Relaxed structures from a DFT study of Ir on Ba's site in BaTiO3 (R3m)

They can include metastable forms and reference structures, such as a clean host or a free molecule. Learned potentials proposed many of the starting structures, and made any amorphous part.

A periodic cell (Ba11IrO36Ti12, charge +3), relaxed in r2SCAN with forces of up to 0.22 eV/Å left:
60
Lattice="-5.6797 6.5584 -4.6628 2.8399 8.198 4.6628 5.6797 6.5584 -4.6628" pbc="T T T"
Ir 0.659 13.169 -8.446
O -0.969 12.436 -7.444
Ba 0.005 9.868 -6.976
O 2.782 9.861 -7.003
O 0.113 14.63 -7.036
O 1.519 12.381 -6.9
O -2.862 9.81 -6.811
Ti 2.997 8.146 -5.781
Ti -2.755 8.208 -5.829
Ti 0.025 13.155 -5.562
O 4.105 9.031 -4.654
Ba 0.016 6.564 -4.649
O -4.625 8.394 -4.576
O 1.319 9.05 -4.599
Ba -2.817 11.496 -4.599
O -0.035 11.482 -4.639
Ba 2.881 11.495 -4.607
O 1.354 13.939 -4.556
O 4.209 13.93 -4.598
Ba 0.017 16.41 -4.619
O -3.02 6.579 -4.48
O -1.512 9.038 -4.523
O 2.824 16.398 -4.506
Ti 0.079 9.782 -3.512
Ti 2.975 14.843 -3.495
Ti -2.643 4.865 -3.36
Ti 5.667 9.912 -3.409
Ba 5.671 13.141 -2.364
O -1.408 15.53 -2.406
Ba 0.063 3.245 -2.267
O -1.372 5.685 -2.315
O 1.507 5.776 -2.267
O 0.009 8.192 -2.288
Ba 2.911 8.169 -2.327
O 1.43 10.646 -2.289
O 4.295 10.59 -2.286
O 4.221 15.552 -2.294
Ba -2.753 8.299 -2.196
O 2.839 13.023 -2.223
Ba -0.026 13.148 -2.224
O -1.476 10.819 -2.073
O 1.364 15.566 -2.149
Ti 0.173 6.598 -1.191
Ti 2.793 11.482 -1.2
Ti -2.86 11.717 -1.181
O 0.06 4.767 0.02
O 1.354 7.347 0
O 4.235 7.329 -0.047
Ba 0.018 9.826 0.022
O 6.934 12.207 -0.029
O 1.352 12.292 0.03
O 5.595 14.743 -0.015
O 2.824 9.799 0.05
O 4.243 12.305 0.092
O -1.781 12.857 0.144
Ti 5.677 13.14 0.968
Ti 2.877 8.318 1.275
O 1.406 4.04 2.28
O 2.752 6.562 2.299
O 1.408 9.055 2.348

A periodic cell (Ba11IrO36Ti12, charge +3, atomic moments summing to 1.8 μB), relaxed in r2SCAN with forces of up to 0.27 eV/Å left:
60
Lattice="-5.6797 6.5584 -4.6628 2.8399 8.198 4.6628 5.6797 6.5584 -4.6628" pbc="T T T"
Ba 0.014 9.84 -6.961
O 2.902 9.808 -6.92
O -2.837 9.86 -6.906
O -1.432 12.293 -6.941
O 1.403 12.268 -6.895
O 0.006 14.748 -6.888
Ti 0.015 13.118 -6.021
Ti -2.67 8.352 -5.893
Ti 2.719 8.208 -5.696
Ba 0.036 16.417 -4.679
Ba -0.007 6.555 -4.635
O 2.773 6.551 -4.565
O -1.555 8.951 -4.571
O 1.379 8.985 -4.627
O -0.038 11.389 -4.583
Ba 2.814 11.514 -4.646
O -1.45 13.9 -4.617
O 4.23 13.943 -4.58
O 1.449 13.96 -4.576
O 2.831 16.381 -4.604
O 4.122 9.124 -4.478
Ti 2.997 5.004 -3.552
Ti 5.511 9.819 -3.557
Ti 2.852 14.686 -3.586
Ti 0.035 9.949 -3.415
Ba -2.888 8.169 -2.358
O -1.375 15.615 -2.371
Ba 0.003 3.369 -2.345
O -1.438 5.788 -2.311
Ba 2.818 8.194 -2.309
O 1.39 10.628 -2.315
O -4.15 10.728 -2.261
O -1.425 10.695 -2.254
Ba 0.069 13.081 -2.344
O 2.863 13.107 -2.259
Ba 5.736 13.126 -2.278
O 4.415 15.595 -2.252
O 1.377 5.772 -2.222
O -0.014 8.174 -2.233
O 4.252 10.673 -2.225
O 1.402 15.588 -2.218
O -2.646 13.365 -1.956
Ti -0.05 6.542 -1.293
Ti -2.815 11.392 -1.11
Ti 2.949 11.563 -1.145
Ir -2.313 15.052 -0.817
O 1.122 2.157 -0.106
O -0.574 14.642 -0.088
Ba 2.825 4.92 0.02
Ba 0.014 9.786 0.026
O 4.22 12.285 0.039
O 1.354 12.365 0.047
O 0.001 4.825 0.091
O 2.798 9.807 0.106
O 7.061 12.3 0.08
O 1.437 7.366 0.194
O -1.389 12.124 0.162
Ti 2.898 8.153 0.963
Ti -0.078 12.913 1.174
O 1.766 9.015 2.93

A periodic cell (Ba11IrO36Ti12, charge -1), relaxed in r2SCAN with forces of up to 0.22 eV/Å left:
60
Lattice="-5.6797 6.5584 -4.6628 2.8399 8.198 4.6628 5.6797 6.5584 -4.6628" pbc="T T T"
O -2.865 9.798 -6.866
Ba -0.032 9.84 -6.946
O 2.81 9.829 -6.894
O -1.448 12.304 -6.889
O -0.017 14.778 -6.886
O 1.45 17.257 -6.877
O 1.409 12.31 -6.848
Ti -0.006 13.118 -6.017
Ti -2.854 8.218 -5.838
Ba 2.85 11.467 -4.658
O 2.777 6.532 -4.597
O -1.412 9.026 -4.553
O 1.375 9.011 -4.557
O 4.244 9.067 -4.591
O -0.014 11.401 -4.61
Ba -2.842 11.486 -4.635
O 1.493 13.988 -4.606
O 4.259 13.983 -4.565
Ba 0.008 16.381 -4.621
O 2.838 16.394 -4.56
O -1.454 13.966 -4.532
O -2.867 6.701 -4.43
Ti 0.012 9.787 -3.567
Ti 5.669 9.754 -3.601
Ti 2.894 14.773 -3.559
Ba 0.249 12.973 -2.544
Ba 2.852 8.18 -2.354
Ba -0.018 3.285 -2.308
Ba -2.866 8.232 -2.286
Ba 5.7 13.121 -2.305
O -1.413 5.763 -2.229
O 1.376 5.77 -2.229
O -0.013 8.19 -2.232
O 1.484 10.632 -2.231
O -1.457 10.734 -2.214
O 4.253 10.664 -2.217
O 2.894 13.084 -2.243
O 1.337 15.57 -2.213
O 4.241 15.596 -2.244
Ti -0.009 6.528 -1.23
Ti -2.863 11.465 -1.181
Ti 2.915 11.455 -1.21
Ti 5.732 16.37 -1.246
Ir -1.605 14.053 -0.788
Ba 0.012 9.866 -0.002
Ba 2.828 14.733 0.004
O 1.415 2.565 0.107
O -0.023 4.92 0.098
O 1.453 7.393 0.103
O 2.85 9.833 0.11
O 6.999 12.246 0.108
O 4.24 12.301 0.105
O 1.31 12.361 0.073
O -1.566 12.258 0.224
Ti 2.82 8.204 1.097
Ti -0.066 13.143 1.112
Ti 5.742 13.162 1.064
O 1.323 9.074 2.341
O 2.754 6.638 2.521
O 4.152 9.067 2.523

A periodic cell (Ba11IrO36Ti12, atomic moments summing to 0.9 μB), relaxed in r2SCAN with forces of up to 0.14 eV/Å left:
60
Lattice="-5.6797 6.5584 -4.6628 2.8399 8.198 4.6628 5.6797 6.5584 -4.6628" pbc="T T T"
O -2.863 9.818 -6.878
Ba -0.024 9.838 -6.94
O 2.822 9.84 -6.905
O -1.45 12.307 -6.892
O -0.01 14.781 -6.89
O 1.454 17.262 -6.878
O 1.409 12.31 -6.848
Ti -0.01 13.119 -6.019
Ti -2.827 8.271 -5.856
Ba 2.86 11.459 -4.664
O 2.778 6.541 -4.61
O -1.432 9.019 -4.557
O 1.372 9.017 -4.56
O 4.246 9.061 -4.6
O -0.015 11.403 -4.599
Ba -2.833 11.501 -4.627
O 1.495 13.984 -4.597
O 4.255 13.979 -4.565
Ba 0.003 16.375 -4.621
O 2.832 16.399 -4.578
O -2.924 6.634 -4.489
Ti 5.671 9.747 -3.613
Ti 0.026 9.79 -3.561
Ti 2.902 14.737 -3.549
Ba 0.228 12.987 -2.537
Ba 2.853 8.177 -2.358
Ba -0.006 3.284 -2.308
Ba -2.858 8.196 -2.304
O 2.883 13.098 -2.258
Ba 5.719 13.114 -2.308
O -1.421 5.755 -2.238
O 1.376 5.773 -2.235
O -0.014 8.188 -2.23
O 1.474 10.646 -2.243
O -1.462 10.733 -2.202
O 4.244 10.671 -2.228
O 1.331 15.586 -2.21
O 4.25 15.598 -2.248
O -2.842 13.23 -2.095
Ti -0.004 6.517 -1.235
Ti 2.928 11.457 -1.219
Ti 5.746 16.34 -1.234
Ti -2.863 11.383 -1.15
Ir -1.709 14.111 -0.713
Ba 0.006 9.85 -0.008
Ba 2.821 14.739 0.008
O 1.423 2.567 0.106
O -0.017 4.922 0.09
O 1.459 7.395 0.112
O 4.227 7.422 0.13
O 2.842 9.844 0.097
O 4.234 12.308 0.088
O 6.998 12.252 0.099
O 1.283 12.364 0.076
O -1.568 12.276 0.241
Ti 2.825 8.23 1.075
Ti 5.749 13.169 1.057
Ti -0.042 13.07 1.174
O 1.331 9.07 2.337
O 4.144 9.082 2.544

A periodic cell (Ba11IrO36Ti12, charge +2, atomic moments summing to 0.9 μB), relaxed in r2SCAN with forces of up to 0.29 eV/Å left:
60
Lattice="-5.6797 6.5584 -4.6628 2.8399 8.198 4.6628 5.6797 6.5584 -4.6628" pbc="T T T"
Ir 0.516 12.84 -8.407
O -1.162 12.271 -7.303
O 0.156 14.513 -7.291
O 2.832 9.841 -6.972
O -2.795 9.859 -6.96
Ba 0.024 9.778 -6.906
O 1.454 12.258 -6.825
Ti -2.785 8.299 -5.8
Ti 3.019 8.132 -5.743
Ti 0.037 13.1 -5.538
O 2.794 6.558 -4.651
O 4.219 9.029 -4.67
Ba 0.035 6.561 -4.634
O -1.5 8.991 -4.587
O 1.381 9.048 -4.576
Ba -2.797 11.497 -4.624
O -0.046 11.5 -4.59
Ba 2.898 11.482 -4.576
O 1.355 13.936 -4.592
O 4.197 13.967 -4.593
Ba 0.022 16.395 -4.621
O -3.313 6.67 -4.46
O 2.796 16.392 -4.515
Ti 5.821 9.847 -3.588
Ti 2.966 14.826 -3.471
Ti 0.145 9.774 -3.408
Ti -2.68 4.843 -3.337
Ba 0.066 3.293 -2.319
O -1.429 5.739 -2.335
O 1.457 5.78 -2.255
O -0.004 8.215 -2.292
Ba 2.943 8.17 -2.325
O 1.389 10.635 -2.294
O 7.055 10.608 -2.338
Ba 5.686 13.132 -2.349
O 4.228 15.55 -2.285
Ba -2.773 8.261 -2.233
O 4.235 10.615 -2.245
O 2.819 13.048 -2.249
Ba -0.028 13.169 -2.193
O -1.477 10.755 -2.122
O 1.326 15.549 -2.144
Ti 2.949 11.482 -1.2
Ti -2.859 11.616 -1.21
Ti 0.164 6.563 -1.131
O 1.403 2.625 -0.053
O 4.261 7.374 -0.06
O 6.928 12.231 -0.066
O -0.033 4.934 0.025
O 1.368 7.373 0.003
Ba 0.019 9.844 0.036
O 4.209 12.297 0.048
O 1.281 12.363 0.044
O 2.798 9.814 0.064
O -1.77 12.624 0.163
Ti 5.775 13.101 1.04
Ti 2.869 8.322 1.287
O 2.787 6.537 2.308
O 4.218 9.019 2.292
O 1.395 9.03 2.357

A periodic cell (Ba11IrO36Ti12, charge +5), relaxed in r2SCAN with forces of up to 0.11 eV/Å left:
60
Lattice="-5.6797 6.5584 -4.6628 2.8399 8.198 4.6628 5.6797 6.5584 -4.6628" pbc="T T T"
Ir 0.524 12.912 -8.465
O -1.029 12.366 -7.347
O 0.205 14.609 -7.291
O -2.834 9.846 -6.867
Ba 0.06 9.837 -6.926
O 1.521 12.386 -6.889
Ti 2.986 8.115 -5.734
Ti 0.065 13.167 -5.529
O -1.396 13.951 -4.698
Ba 0.071 6.606 -4.605
O 2.805 6.581 -4.646
O -1.527 9.023 -4.576
O 1.383 9.087 -4.57
O 4.225 9.081 -4.625
Ba -2.773 11.53 -4.614
O 0 11.536 -4.633
Ba 2.884 11.534 -4.594
O 1.396 13.981 -4.581
O 4.255 13.96 -4.578
Ba 0.035 16.416 -4.602
O -3.226 6.756 -4.486
O 2.859 16.417 -4.516
Ti 3.022 14.871 -3.503
Ti 0.15 9.818 -3.422
Ti -2.626 4.891 -3.32
Ti 5.557 9.998 -3.349
Ba 0.055 3.294 -2.273
O -2.842 3.369 -2.331
O -1.368 5.756 -2.32
O 0.047 8.235 -2.277
Ba 2.921 8.19 -2.298
O -4.245 10.596 -2.342
O 1.433 10.681 -2.276
Ba 5.711 13.185 -2.338
O 4.275 15.6 -2.263
O 1.496 5.798 -2.239
Ba -2.723 8.28 -2.202
O 4.296 10.637 -2.241
O 2.857 13.062 -2.216
Ba -0.049 13.173 -2.212
O 1.433 15.556 -2.183
O -1.441 10.79 -2.128
Ti -2.896 11.599 -1.265
Ti 0.205 6.628 -1.155
Ti 0.203 16.41 -1.229
Ti 2.791 11.602 -1.136
O -0.029 0.706 -0.465
O 1.406 7.381 0.023
Ba 0.031 9.87 0.04
O 6.95 12.237 -0.016
O 1.372 12.363 0.028
O 0.087 4.792 0.057
O 2.839 9.814 0.089
O 4.24 12.322 0.087
O -1.734 12.777 0.192
Ti 5.713 13.079 1.017
Ti 2.879 8.348 1.254
O 2.792 6.547 2.332
O 1.38 9.076 2.328
O 4.285 9.052 2.315

A periodic cell (Ba11IrO36Ti12, charge +5, atomic moments summing to 1.8 μB), relaxed in r2SCAN:
60
Lattice="-5.6797 6.5584 -4.6628 2.8399 8.198 4.6628 5.6797 6.5584 -4.6628" pbc="T T T"
Ir 0.522 12.905 -8.459
O -0.996 12.346 -7.405
O 0.25 14.639 -7.374
Ba 0.068 9.821 -6.912
O -2.827 9.861 -6.878
O 1.551 12.385 -6.867
Ti 3.009 8.128 -5.696
Ti 0.102 13.145 -5.511
Ba 0.067 6.602 -4.6
O 2.804 6.586 -4.631
O -1.539 9.02 -4.578
O 1.366 9.08 -4.564
O 4.17 9.137 -4.611
Ba -2.765 11.528 -4.618
O 0.005 11.534 -4.621
Ba 2.881 11.543 -4.573
O 1.393 13.982 -4.564
O 4.255 13.959 -4.573
Ba 0.04 16.41 -4.622
O -3.28 6.825 -4.476
O 2.858 16.418 -4.514
Ti 3.032 14.875 -3.485
Ti 0.143 9.803 -3.407
Ti 5.545 10.001 -3.366
Ti -2.626 4.877 -3.274
O -4.242 10.61 -2.356
O -1.356 15.608 -2.422
Ba 0.061 3.275 -2.264
O -2.836 3.354 -2.317
O -1.36 5.743 -2.311
O 0.045 8.231 -2.273
Ba 2.918 8.191 -2.291
O 1.431 10.677 -2.272
Ba 5.711 13.2 -2.33
O 4.27 15.595 -2.262
O 1.506 5.793 -2.239
Ba -2.718 8.283 -2.193
O 4.301 10.643 -2.236
O 2.851 13.061 -2.207
Ba -0.054 13.172 -2.2
O 1.437 15.556 -2.172
O -1.439 10.786 -2.126
Ti -2.907 11.595 -1.281
Ti 0.195 16.417 -1.241
Ti 0.213 6.61 -1.139
Ti 2.778 11.594 -1.129
O 4.292 7.381 -0.078
O 0.092 4.807 0.045
O 1.406 7.378 0.02
Ba 0.031 9.864 0.049
O 6.942 12.23 -0.02
O 1.35 12.368 0.033
O 2.827 9.821 0.077
O 4.231 12.321 0.092
O -1.784 12.777 0.206
Ti 5.69 13.064 1.016
Ti 2.902 8.35 1.255
O 2.803 6.548 2.314
O 1.392 9.079 2.338
O 2.797 8.883 4.146

A periodic cell (Ba11IrO36Ti12, charge +4, atomic moments summing to 0.9 μB), relaxed in r2SCAN with forces of up to 0.11 eV/Å left:
60
Lattice="-5.6797 6.5584 -4.6628 2.8399 8.198 4.6628 5.6797 6.5584 -4.6628" pbc="T T T"
Ir 0.518 12.896 -8.461
O -1.051 12.344 -7.315
O 0.176 14.651 -7.281
O -2.837 9.846 -6.865
Ba 0.059 9.831 -6.92
O 1.531 12.384 -6.877
Ti 3.017 8.137 -5.71
Ti 0.055 13.154 -5.546
Ba 0.075 6.6 -4.6
O 2.809 6.588 -4.636
O -1.54 9.022 -4.575
O 1.354 9.079 -4.572
O 4.144 9.149 -4.613
Ba -2.775 11.525 -4.612
O -0.008 11.533 -4.625
Ba 2.871 11.543 -4.591
O 4.252 13.949 -4.584
O 1.379 13.98 -4.584
Ba 0.046 16.42 -4.617
O -3.188 6.75 -4.517
O 2.858 16.41 -4.518
Ti 3.023 14.865 -3.496
Ti 0.14 9.815 -3.417
Ti -2.649 4.886 -3.323
Ti 5.549 9.986 -3.337
O -1.346 15.603 -2.443
Ba 0.059 3.286 -2.269
O -2.846 3.359 -2.335
O -1.371 5.743 -2.325
O 0.033 8.231 -2.275
Ba 2.914 8.189 -2.294
O -4.244 10.613 -2.348
O 1.429 10.676 -2.281
Ba 5.72 13.195 -2.326
O 4.269 15.583 -2.276
O 1.496 5.796 -2.24
Ba -2.742 8.273 -2.209
O 4.299 10.649 -2.23
O 2.855 13.059 -2.217
Ba -0.04 13.165 -2.217
O 1.45 15.552 -2.18
O -1.44 10.785 -2.128
Ti -2.873 11.619 -1.251
Ti 0.203 16.383 -1.227
Ti 0.195 6.613 -1.146
Ti 2.798 11.597 -1.118
O 0.037 0.78 -0.455
O 4.268 7.382 -0.054
O 0.089 4.792 0.048
O 1.39 7.375 0.019
Ba 0.036 9.864 0.045
O 6.955 12.243 -0.015
O 1.371 12.355 0.027
O 2.829 9.825 0.067
O 4.239 12.327 0.089
O -1.717 12.727 0.191
Ti 5.731 13.09 1.038
Ti 2.909 8.354 1.261
O 2.805 6.555 2.323
O 1.401 9.095 2.34

A periodic cell (Ba11IrO36Ti12, charge +4, atomic moments summing to 2.7 μB), relaxed in r2SCAN with forces of up to 0.13 eV/Å left:
60
Lattice="-5.6797 6.5584 -4.6628 2.8399 8.198 4.6628 5.6797 6.5584 -4.6628" pbc="T T T"
Ir 0.552 12.928 -8.426
O 0.277 14.676 -7.457
O -1.005 12.367 -7.29
O 2.863 9.885 -6.957
Ba 0.079 9.827 -6.91
O -2.833 9.882 -6.868
O 1.588 12.346 -6.789
Ti 3.11 8.092 -5.727
Ti 0.103 13.09 -5.51
O 4.23 9.116 -4.664
O -1.369 13.942 -4.74
Ba 0.067 6.611 -4.604
O 2.769 6.574 -4.629
O -1.527 9.038 -4.578
O 1.383 9.089 -4.552
Ba -2.759 11.547 -4.61
O -0.001 11.522 -4.569
Ba 2.899 11.533 -4.555
O 1.395 13.979 -4.568
O 4.265 13.951 -4.575
Ba 0.047 16.409 -4.615
O -3.368 6.956 -4.523
O 2.857 16.416 -4.507
Ti 3.029 14.865 -3.481
Ti 0.17 9.807 -3.413
Ti 5.588 10.011 -3.362
Ti -2.672 4.846 -3.233
Ba 0.072 3.311 -2.288
O -1.362 5.746 -2.321
O 0.042 8.232 -2.273
Ba 2.947 8.185 -2.3
O -4.24 10.627 -2.348
O 4.318 10.637 -2.255
O 1.431 10.68 -2.271
Ba 5.718 13.197 -2.327
O 4.258 15.575 -2.267
O 1.506 5.799 -2.25
Ba -2.717 8.282 -2.187
O 2.853 13.062 -2.209
Ba -0.05 13.198 -2.193
O 1.416 15.561 -2.169
O -1.453 10.807 -2.111
Ti -2.875 11.633 -1.252
Ti 0.185 16.445 -1.229
Ti 0.209 6.617 -1.144
Ti 2.785 11.598 -1.099
O 0.106 4.818 0.031
O 1.415 7.376 0.002
O 2.852 9.839 0.027
Ba 0.016 9.876 0.02
O 6.961 12.243 0.002
O 1.355 12.37 0.041
O 4.243 12.323 0.086
O -1.686 12.767 0.219
Ti 5.719 13.096 1.034
Ti 2.887 8.379 1.257
O 1.34 9.14 2.176
O 2.806 6.559 2.304
O 4.269 9.093 2.255
O 2.419 8.461 4.145

A periodic cell (Ba11IrO36Ti12, charge +7, atomic moments summing to 1.8 μB), relaxed in r2SCAN with forces of up to 0.31 eV/Å left:
60
Lattice="-5.6797 6.5584 -4.6628 2.8399 8.198 4.6628 5.6797 6.5584 -4.6628" pbc="T T T"
O -0.008 13.878 -7.815
O 1.45 17.224 -6.954
O 1.445 12.109 -6.827
O -1.441 12.221 -6.807
Ti 2.818 8.13 -5.765
Ti -0.026 12.814 -5.774
O 1.428 13.939 -4.683
O 4.236 13.951 -4.655
O 1.715 19.133 -4.665
O -3.588 6.539 -4.627
O -1.454 8.95 -4.614
O 4.508 8.865 -4.639
O 1.448 9.038 -4.583
O -0.029 11.44 -4.579
Ba 2.84 11.417 -4.626
O -1.374 14.004 -4.58
O 2.805 16.357 -4.615
O 2.813 6.592 -4.546
Ti 2.767 14.574 -3.592
Ti 2.713 5.086 -3.459
Ti 0.06 9.745 -3.454
Ti 5.685 10.125 -3.545
Ba 0.003 3.377 -2.381
Ba -2.927 8.122 -2.404
O 4.349 10.556 -2.37
O -2.744 3.267 -2.283
O -1.399 5.83 -2.337
O 1.423 5.782 -2.274
O 0.016 8.228 -2.281
Ba 2.91 8.195 -2.33
O -1.449 10.687 -2.285
O 1.434 10.673 -2.284
Ba -0.051 13.128 -2.264
O 2.853 13.109 -2.346
Ba 5.694 13.179 -2.269
O 1.356 15.525 -2.272
Ba 2.859 17.941 -2.298
O 0.05 17.997 -2.339
O 4.445 15.601 -2.24
Ti -0.137 6.587 -1.261
Ti 0.133 16.515 -1.271
Ti 2.7 11.566 -1.17
Ti -2.709 11.207 -1.059
O -3.223 13.51 -0.815
Ir 0.292 0.694 -0.327
O 1.332 2.402 -0.053
Ba 2.822 4.929 0.021
O -0.001 4.985 0.01
O 2.866 9.914 0.023
Ba 5.682 9.894 -0.009
O 4.372 12.346 0.049
O 1.451 12.364 -0.031
Ba 2.832 14.758 -0.034
Ba 0.044 9.761 0.053
O -1.32 12.076 0.097
O 1.539 7.426 0.272
Ti 2.918 8.376 0.979
Ti -0.175 12.944 1.251
O 4.136 8.98 2.521
O 1.726 9.012 2.722

A periodic cell (Ba11IrO36Ti12, charge +6, atomic moments summing to 0.9 μB), relaxed in r2SCAN with forces of up to 0.55 eV/Å left:
60
Lattice="-5.6797 6.5584 -4.6628 2.8399 8.198 4.6628 5.6797 6.5584 -4.6628" pbc="T T T"
Ba 0.018 9.922 -7.035
O -1.402 12.317 -6.901
O 1.472 12.311 -6.927
O 0.041 14.818 -6.894
O 1.468 17.218 -6.94
O -2.932 9.662 -6.801
Ti -0.007 13.138 -6.045
Ti 2.723 8.284 -5.781
Ba 2.822 11.53 -4.655
Ba 0.028 6.585 -4.641
O -1.446 9.051 -4.584
O 1.396 9.082 -4.631
O 4.281 9.074 -4.571
O 0.01 11.46 -4.587
O 1.524 14.034 -4.594
Ba 0.032 16.463 -4.602
O 2.886 16.573 -4.616
O -2.677 6.612 -4.519
O 2.694 6.662 -4.495
O -5.259 7.256 -4.286
Ti -0.013 9.911 -3.602
Ti 2.716 5.149 -3.505
Ti 2.876 14.652 -3.525
Ti -2.726 5.101 -3.428
Ti 5.446 9.959 -3.371
O -2.802 13.149 -2.371
Ba 0.074 13.109 -2.393
O -1.393 5.725 -2.259
Ba -2.833 8.19 -2.309
Ba 2.827 8.259 -2.34
O -1.383 10.685 -2.263
Ba 5.631 13.132 -2.335
O 2.866 13.153 -2.281
O 1.473 15.596 -2.305
O 4.375 15.614 -2.265
Ba 0.018 3.275 -2.248
O 1.429 5.749 -2.24
O 0.019 8.153 -2.24
O 1.479 10.7 -2.226
O 4.253 10.696 -2.246
O -1.516 15.335 -1.983
Ti -2.799 11.282 -1.279
Ti 0.021 6.663 -1.191
Ti 0.241 16.301 -1.224
Ti 2.718 11.55 -1.122
O -1.598 12.836 -0.142
O 7.29 12.891 -0.127
Ba 2.85 4.933 -0.038
O -1.391 7.412 0.039
O 4.291 7.456 0.011
Ba 0.016 9.874 0.038
O 1.417 12.322 0.041
O 0.089 4.804 0.11
O 1.447 7.442 0.078
O 4.386 12.349 0.092
O 2.866 9.877 0.156
Ti 2.933 8.198 0.933
O 0.031 11.431 2.355
O 1.582 8.739 2.902
Ir 2.835 7.674 3.903

A periodic cell (Ba11IrO36Ti12, charge +6, atomic moments summing to 0.9 μB), relaxed in r2SCAN with forces of up to 0.17 eV/Å left:
60
Lattice="-5.6797 6.5584 -4.6628 2.8399 8.198 4.6628 5.6797 6.5584 -4.6628" pbc="T T T"
Ir 0.535 12.938 -8.477
O -0.99 12.374 -7.445
O 0.273 14.611 -7.374
Ba 0.066 9.833 -6.918
O -2.826 9.865 -6.881
O 1.532 12.381 -6.878
Ti 2.969 8.095 -5.726
Ti 0.109 13.148 -5.499
O -1.376 13.945 -4.72
Ba 0.064 6.61 -4.6
O 2.799 6.576 -4.645
O -1.524 9.022 -4.58
O 1.397 9.087 -4.563
O 4.255 9.062 -4.622
Ba -2.761 11.527 -4.616
O 0.012 11.534 -4.623
Ba 2.889 11.534 -4.574
O 1.409 13.98 -4.565
O 4.259 13.967 -4.563
Ba 0.028 16.403 -4.607
O -3.297 6.832 -4.465
O 2.86 16.424 -4.514
Ti 3.029 14.879 -3.493
Ti 0.158 9.803 -3.412
Ti 5.553 10.011 -3.376
Ti -2.611 4.886 -3.266
O -4.244 10.593 -2.353
Ba 0.06 3.278 -2.268
O -2.831 3.365 -2.312
O -1.359 5.755 -2.301
O 0.058 8.232 -2.272
Ba 2.921 8.188 -2.301
O 4.297 10.633 -2.25
O 1.435 10.68 -2.266
Ba 5.704 13.184 -2.334
O 4.276 15.612 -2.25
O 1.506 5.793 -2.237
Ba -2.701 8.283 -2.19
O 2.852 13.066 -2.205
Ba -0.061 13.175 -2.203
O 1.423 15.561 -2.181
O -1.442 10.786 -2.126
Ti -2.926 11.566 -1.291
Ti 0.201 16.441 -1.242
Ti 0.221 6.621 -1.146
Ti 2.774 11.601 -1.142
O 1.422 7.38 0.027
Ba 0.027 9.867 0.041
O 6.942 12.217 -0.014
O 1.351 12.376 0.037
O 0.087 4.81 0.051
O 2.841 9.806 0.1
O 4.233 12.315 0.087
O -1.811 12.839 0.191
Ti 5.678 13.052 1.009
Ti 2.866 8.336 1.248
O 2.791 6.541 2.331
O 1.368 9.062 2.324
O 4.275 9.053 2.34
O 2.759 8.881 4.152

A periodic cell (Ba11IrO36Ti12, charge +5), relaxed in r2SCAN with forces of up to 0.15 eV/Å left:
60
Lattice="-5.6797 6.5584 -4.6628 2.8399 8.198 4.6628 5.6797 6.5584 -4.6628" pbc="T T T"
O 0.211 14.481 -7.405
O -1.399 12.245 -6.898
O 1.442 12.129 -6.848
Ti 0.016 12.86 -5.846
O 4.611 8.701 -4.707
O -4.203 9.06 -4.7
Ba -2.811 11.461 -4.686
O 1.43 13.92 -4.652
Ba -0.015 16.353 -4.674
Ir -5.162 7.414 -4.622
O -1.414 8.956 -4.642
O 1.447 9.036 -4.576
Ba 2.863 11.413 -4.645
O -0.014 11.459 -4.617
O 4.221 13.931 -4.604
O 2.824 16.337 -4.598
O 1.373 18.758 -4.644
O -3.322 6.629 -4.499
O -1.455 13.984 -4.503
Ti 2.819 14.56 -3.569
Ti 0.139 9.744 -3.501
Ti -2.96 4.807 -3.382
Ti 5.677 10.041 -3.437
Ba 2.929 8.109 -2.398
O 4.285 10.539 -2.37
O -2.797 3.257 -2.31
O -1.415 5.762 -2.337
O 1.379 5.76 -2.283
Ba -2.776 8.174 -2.304
O 0.02 8.213 -2.295
O 7.069 10.645 -2.302
O 1.411 10.664 -2.3
O -1.569 10.793 -2.255
Ba -0.071 13.114 -2.282
O 2.849 13.069 -2.322
Ba 5.673 13.114 -2.339
O 1.347 15.495 -2.275
O 4.284 15.569 -2.262
O 0.019 17.97 -2.338
Ba 2.86 17.956 -2.299
Ti 0.023 6.502 -1.289
Ti 5.72 16.21 -1.307
Ti 0.174 16.478 -1.271
Ti 2.721 11.56 -1.156
Ti -2.8 11.252 -0.957
O -0.02 4.893 0.016
Ba -0.012 9.787 -0.027
O 2.848 9.866 -0.013
O 1.415 12.335 -0.032
O 4.288 12.287 0.008
Ba 2.862 14.733 -0.007
O 5.667 14.704 -0.007
O 1.487 7.343 0.098
O -1.44 12.23 0.072
Ti 2.783 8.36 0.968
Ti 5.759 13.09 1.015
O 1.341 8.984 2.236
Ba 2.852 11.515 2.291
O 4.057 9.013 2.661
O 2.53 7.66 4.193
